First-principles data

[DFT-PBEsol] MoCuAl4 (I4/mmm): volume = 17 Å³ per atom
[DFT-PBE] disodium carbonate (C2/m): volume = 12 Å³ per atom [measured: volume 11.52 Å³/atom (diffraction)]